La5Sn4 (C2/m); r2SCAN; cell volume per atom: 33.0 A^3/atom; vs experimental value: La5Sn4 (Pnma): volume = 32.83 Å³/atom (diffraction)
La₃FeIn intermetallic (Pm-3m); PBEsol; average DOS within approximately ±0.2 eV of the Fermi level: 0.822 states/eV per atom
zirconium niobium chromium nitride ZrNb₃CrN₅ (R3m); MACE-MPA-0 (machine-learned potential); cell volume per atom: 10.7 A^3/atom
Au6Al (R-3); EAM (force field) (remark: doubtful: it relaxed to a cell whose proportions differ from the given one's by over 8%); cell volume per atom: 17.4 A^3/atom
Pd₆AuCu intermetallic (P4/mmm), uniaxial [001] strain of +2.4%; r2SCAN; average transverse strain: -0.940 %
KLa2MnO5 (Immm), spins up-up-down; LDA (remark: doubtful); energy difference ΔE with respect to the FM-initialised solution: 79.45 meV per Mn atom
tetragonal pentaerythritol (C₅H₁₂O₄), at 4 GPa; MS-B86bl; directionally averaged hole effective mass (harmonic mean): 2.394 m_0
InGa₄P₃Bi₂ (R3m); PBEsol; average DOS within approximately ±0.2 eV of the Fermi level: 0.114 states/eV per atom